Computed values

We ran HSE06+D3 on ordered Ga0.5Al0.5Te (#186) and found that its calculated band gap E_g is 0.99 eV.

We ran HSE on GdSnMoI7O24 (P1) and found that its calculated band gap E_g is 3.79 eV.

We ran DD-r²SCANH with spin-orbit coupling on YAP (yttrium orthoaluminate) and found that its calculated band gap E_g is 8.63 eV.

When Ra2MgH2S2 (#139) is calculated with HSE, the calculated band gap E_g is 3.57 eV.

Experimentally, LaZnAsO (P4/nmm) has a band gap of 1.5 eV (tetragonal ZrCuSiAs-type, quoted from earlier work). We ran HSE on ZrCuSiAs-type LaZnAsO (#129) and found that its calculated band gap E_g is 1.32 eV.

When Ba16CrV7F48 (#2) is calculated with r²SCAN+U, the calculated band gap E_g is 2.22 eV.

We ran G0W0 with spin-orbit coupling on aluminum arsenate (AlAsO4) (#109) and found that its calculated band gap E_g is 3.80 eV.

We ran HSE on Sn2(OH)Cl2F3 (#1) and found that its calculated band gap E_g is 4.15 eV.

We ran r²SCAN on Mg2Ru (#189) and found that its calculated band gap E_g is 0.00 eV.

When HgTe (zincblende, F-43m) is measured, the band gap is 0.0 eV (298 K, zero-gap, direct). When cinnabar-type mercury telluride is calculated with HSE, the calculated band gap E_g is 0.96 eV.

We ran r²SCAN+rVV10 on V2O5·3H2O (C2) and found that its calculated band gap E_g is 2.07 eV.

We ran r²SCANh on Lu4BiTa11O36 (#2) and found that its calculated band gap E_g is 3.40 eV.

We ran HSE on ordered Ba0.5Sr0.5Be2N2 (#123) and found that its calculated band gap E_g is 1.91 eV.

We ran HSE on Li2CuNbS4 (P-42m) and found that its calculated band gap E_g is 3.06 eV.

When Cu2CdGeTe2S2 (#5) is calculated with HSE, the calculated band gap E_g is 1.08 eV.

When Bi2SeS2 (#150) is calculated with HSE, the calculated band gap E_g is 1.18 eV.